AM05 run on Cu₄Zr₂Se₃S₃ (Cm) (remark: doubtful: it includes the strain energy of another functional's geometry) finished: formation energy from the elements = -0.8 eV/atom
GGA-PBEsol run on Al₂Ga₂P₂BiSb (Pmm2) finished: Debye temperature (elastic) = 299.4 K
PBEsol+U run on zinc metatitanate (P-1), +2% biaxial strain in the (001) plane finished: calculated minimum direct energy gap = 3.826 eV; vs lab value: unstrained ZnTiO3 (R-3): band gap 3.1 eV
PET-MAD-S 1.6 (machine-learned potential) run on SrThI₆ (R-3) finished: elastic constant C44 = 8.46 GPa, ν (Hill average) = 0.231, longitudinal sound velocity v_l (polycrystalline) = 1.941 km/s, S-wave velocity of the polycrystalline material = 1.147 km/s, Debye temperature (elastic) = 104.4 K
HSE run on Cs₂CuAuBr₆ (I4/mmm) (remark: doubtful: two programs disagree under PBEsol) finished: calculated energy band gap = 1.4 eV
HSE run on titanium(IV) oxide (C2/m) finished: calculated minimum direct energy gap = 4.311 eV; vs lab value: TiO2 (anatase, I41/amd): smallest direct gap 3.5 eV
HSE06+D3(BJ) run on Sb₂Te (P4/nmm) finished: cell volume per atom = 27 Å³ per atom
PET-OMat-S (machine-learned potential) run on ZrTa₃Cr₈ (P-4m2) (remark: without LO-TO splitting) finished: ω_max(Γ) = 394 cm-1
HSE run on Ba₂Bi₂O₂TeS₂ (C2/m) (remark: doubtful: the cell and its end members may not have kept one structure) finished: formation energy referenced to the C2/m phases of Ba₂Bi₂O₂S₃ and Ba₂Bi₂O₂Te₃ = 25.87 meV atom⁻¹
TASK run on Mg₃MoAs₄ (Pmn2₁) finished: CBM effective mass = 1.00 mₑ
HSE06+D3(BJ) run on TaWV2S8 (Pmm2), +2.4% biaxial strain in the (010) plane finished: total magnetic moment per atom = 0.2 μB/atom
PET-OMat-S (machine-learned potential) run on BaSrCa2Sb2 (I4mm) finished: cell volume per atom = 37 Å³ per atom
r²SCAN run on Pb₂GeSn (P3m1), -0.8% biaxial strain in the (0001) plane finished: cell volume per atom = 35 Å³ per atom
SevenNet-0 (machine-learned potential) run on Cd₃Ga₃As₃SeS₂ (Cm) finished: formation energy from the elements = -0.5 eV/atom
HISS run on Na₂CdSnS₄ (I-4), +3.38% shear strain between [110] and [001] finished: calculated energy band gap = 3.5 eV
MACE-MPA-0 (machine-learned potential) run on sulfur(VI) oxide (Pnma) (remark: doubtful: it relaxed to a cell whose proportions differ from the given one's by over 8%) finished: cell volume per atom = 12 Å³ per atom; vs lab value: SO3 (Pna21): volume 14.34 Å³/atom (diffraction)
HSE run on CaPdSb₂O₆ (R3) finished: calculated minimum direct energy gap = 2.132 eV
rVV10 run on TaNb₃Se₂ (P4mm), -3% biaxial strain in the (001) plane finished: cell volume per atom = 19 Å³ per atom
SevenNet-l3i5 (machine-learned potential) run on V2Ru2CoPt3 (Fmmm) finished: cell volume per atom = 14 Å³ per atom
sX-LDA run on Sr2ZnSeO6 (Fm-3m) finished: calculated energy band gap = 2.9 eV
r²SCAN run on Nb₆InBi (Pm-3) finished: DOS near E_F (about ±0.4 eV) = 1.070 states/eV per atom, maximum zone-centre vibrational frequency of the computational cell = 197.0 cm-1, formation energy referenced to the Pm-3n phases of Nb₃In and Nb₃Bi = 6.107 meV atom⁻¹
HSE run on RbP₃ (I4/mcm) finished: calculated energy band gap = 2.0 eV
HSE run on Ag2ZnPbTe4 (I-42m), at 4 GPa finished: DOS near E_F (about ±0.2 eV) = 0.071 states/eV per atom
GGA-PBEsol run on NiAs-type magnesium selenide, +3% biaxial strain in the (0001) plane finished: cell volume per atom = 21 Å³ per atom